Calculated properties

| formula | symmetry | method | r2SCAN gap with the coupling [eV] | measured |
|---|---|---|---|---|
| Na5P3O10 | C2/c | r²SCAN with spin–orbit coupling | 5.46 | - |
| triclinic Sr7V4Te12O41 | P-1, #2 | r²SCAN with spin–orbit coupling | 3.01 | - |
| monoclinic MgCdSe2 | Cm, #8 | r²SCAN with spin–orbit coupling | 2.00 | - |
| monoclinic RbNb2PS10 | Pc, #7 | r²SCAN with spin–orbit coupling | 1.77 | - |
| monoclinic C14H12Br2HgN2O4 | C2/c, #15 | r²SCAN with spin–orbit coupling | 3.39 | - |
| hexagonal Cs3Mo2O7Br | P6_3/mmc, #194 | r²SCAN with spin–orbit coupling | 3.25 | - |
| Rb2Cr2O7 | C2/c | r²SCAN with spin–orbit coupling | 3.10 | - |
| scheelite-type KIO4 | - | r²SCAN with spin–orbit coupling | 3.14 | - |
| monoclinic K2Cu2PdCl6 | C2/m, #12 | r²SCAN with spin–orbit coupling | 0.67 | - |
| tetragonal ScSnTaO6 | P4_2nm, #102 | r²SCAN with spin–orbit coupling | 3.12 | - |
| monoclinic Li2In2GeSe6 | Cc, #9 | r²SCAN with spin–orbit coupling | 1.60 | band gap = 2.3 eV |
| orthorhombic Ca11GaP9 | Iba2, #45 | r²SCAN with spin–orbit coupling | 1.76 | - |
| orthorhombic Ba2ZnS3 | Pnma, #62 | r²SCAN with spin–orbit coupling | 2.39 | band gap = 3.18 eV (powder, optical absorption spectrum) |
| orthorhombic K2PtAs2 | Cmcm, #63 | r²SCAN with spin–orbit coupling | 0.33 | - |
| CsAs4F13 | I-4 | r²SCAN with spin–orbit coupling | 5.83 | - |
| Zr2Ni2AlBi | I-42d | r²SCAN with spin–orbit coupling | 0.67 | - |
| monoclinic RbCrUO6(OH)·H2O | P2_1/c, #14 | r²SCAN with spin–orbit coupling | 2.20 | - |
| orthorhombic NH4ScF4 | Pnma, #62 | r²SCAN with spin–orbit coupling | 6.99 | - |
| orthorhombic BaSi2 | - | r²SCAN with spin–orbit coupling | 1.03 | band gap = 1.24 eV (diffuse reflectance) |
| monoclinic Na4CuAuP2 | C2/m, #12 | r²SCAN with spin–orbit coupling | 0.61 | - |
| tetragonal KSi | I4_1/acd, #142 | r²SCAN with spin–orbit coupling | 1.53 | - |
| trigonal InMoO4 | P-3m1, #164 | r²SCAN with spin–orbit coupling | 3.36 | - |
| tetragonal Rb2PdF4 | P4/mmm, #123 | r²SCAN with spin–orbit coupling | 2.03 | - |
| trigonal Cs2TiF6 | P-3m1, #164 | r²SCAN with spin–orbit coupling | 5.53 | - |